Calculated properties

At the SevenNet-0 (machine-learned potential) level, ordered Cd0.8Zn0.2Se0.2Te0.8 [R3m] (remark: without LO-TO splitting) shows a highest-frequency Γ mode without LO–TO splitting of 165 1/cm. At the PET-OMAD-S (machine-learned potential) level, Sn2InAu [R3m] (remark: doubtful: it relaxed to a cell whose proportions differ from the given one's by over 8%; without LO-TO splitting) shows a highest-frequency Γ mode without LO–TO splitting of 130 1/cm. According to DFT-PBEsol, Zr2Ge [I4/mcm] (remark: without LO-TO splitting) has a highest-frequency Γ mode without LO–TO splitting of 269 1/cm. According to DFT-PBEsol, ordered BeSe0.5Te0.5 [I-42d] (remark: without LO-TO splitting) has a highest-frequency Γ mode without LO–TO splitting of 571 1/cm. According to DFT-PBEsol, Mg2Cu3P [P63/mmc] (remark: without LO-TO splitting) has a highest-frequency Γ mode without LO–TO splitting of 354 1/cm. According to rVV10, Ge2PtS2Te2 [C2/m] (remark: without LO-TO splitting) has a highest-frequency Γ mode without LO–TO splitting of 312 1/cm. At the DFT-PBEsol level, Ba8AuIn2 [C2/m] (remark: without LO-TO splitting) shows a highest-frequency Γ mode without LO–TO splitting of 96 1/cm. According to SevenNet-0 (machine-learned potential), Al2Fe3B2 [Cmmm] (remark: without LO-TO splitting) has a highest-frequency Γ mode without LO–TO splitting of 853 1/cm. At the DFT-PBEsol level, CoTa2Si2 [C2/m] (remark: without LO-TO splitting) shows a highest-frequency Γ mode without LO–TO splitting of 502 1/cm. At the PET-MAD-S 1.6+D3(BJ) (machine-learned potential) level, CaSb2F12 [P-1] (remark: without LO-TO splitting) shows a highest-frequency Γ mode without LO–TO splitting of 702 1/cm. According to MACE-MPA-0 (machine-learned potential), HfFe2PbO6 [Pmn21] (remark: not the ground state; without LO-TO splitting) has a highest-frequency Γ mode without LO–TO splitting of 605 1/cm. At the MACE-MPA-0 (machine-learned potential) level, TiVC [I-42d] (remark: without LO-TO splitting) shows a highest-frequency Γ mode without LO–TO splitting of 645 1/cm. At the DFT-PBEsol level, BiIrS [Pca21] (remark: without LO-TO splitting) shows a highest-frequency Γ mode without LO–TO splitting of 343 1/cm. Experimentally, BiIrS (P213) has a highest zone-centre phonon of 328.8 cm⁻¹ (single crystal, 295 K, Raman). At the PET-OMat-S (machine-learned potential) level, ScTa2Ru [Immm] (remark: without LO-TO splitting) shows a highest-frequency Γ mode without LO–TO splitting of 257 1/cm. At the DFT-PBEsol level, Ag3Ni2PtO6 [C2/m] (remark: without LO-TO splitting) shows a highest-frequency Γ mode without LO–TO splitting of 596 1/cm. According to DFT-PBEsol, IrGe2 [Fm-3m] (remark: without LO-TO splitting) has a highest-frequency Γ mode without LO–TO splitting of 182 1/cm.